DFT results

DFT (PBEsol) gives SnGeO4 (I-4m2) (remark: doubtful) a hole mass (harmonic mean over directions) of 2.904 m_e.
PET-OMAD-S (machine-learned potential) predicts that monoclinic Pd1 Pt1 Se4 (P2_1/c, #14) (m/n superlattice, m = 1, n = 1) has a volume of 19 Å³/atom.
r²SCAN+D3(BJ) predicts that a nanosheet of As2 S1 Te2 (bilayer, parallel stacking, Te over Te) has an ionization energy of 4.9 eV.
PET-MAD-S 1.6 (machine-learned potential) gives tetragonal Na1 Po1 S2 (I4_1/amd, #141) a formation energy of -0.6 eV/atom.
r²SCAN+D3(BJ) gives rhombohedral Ag1 Au1 Cd1 Cu1 Sc4 (R3m, #160) (m/n superlattice, m = 1, n = 1) a density of states within about 0.4 eV of the Fermi level of 0.742 states/eV per atom.
As measured, ZrC (Fm-3m) has a volume of 12.98 Å³/atom (298 K, diffraction). DFT (LDA) predicts that cubic zirconium carbide has a volume of 12 Å³/atom.
DFT (r2SCAN) gives trigonal Cd5 Se2 Te4 Zn1 (P3m1, #156) a calculated band gap of 0.8 eV.
WC predicts that tetragonal ordered Zr0.5Ti0.5Al3 (P4/nmm, #129) (m/n superlattice, m = 2, n = 2) (remark: doubtful: it includes the strain energy of another functional's geometry) has a formation energy of -0.5 eV/atom.